{"formula": "bismuth selenide", "sg": "No. 62", "case": "+1% (100) biaxial strain", "xc": "PBE+D3(BJ)", "E_strain [meV atom⁻¹]": 1.297, "avg. in-plane stress (+ = tension) [GPa]": 0.759}
{"formula": "BaZrO3", "sg": "P63/mmc", "xc": "MACE-MPA-0 (machine-learned potential)", "V/N [Å³/atom]": 18.0, "observed": "BaZrO3 (Pm-3m): volume = 14.73 Å³/atom (diffraction)"}
{"formula": "ordered Ba0.5Sr0.5Ti0.5Hf0.5O3", "sg": "No. 82", "case": "-2% (110) biaxial strain", "xc": "PET-MAD-S 1.6 (machine-learned potential)", "V/N [Å³/atom]": 12.9}
{"formula": "AlZnScO4", "sg": "No. 160", "case": "-1% (0001) biaxial strain", "xc": "PET-MAD-S 1.6 (machine-learned potential)", "E_strain [meV atom⁻¹]": 1.981, "avg. in-plane stress (+ = tension) [GPa]": -3.108}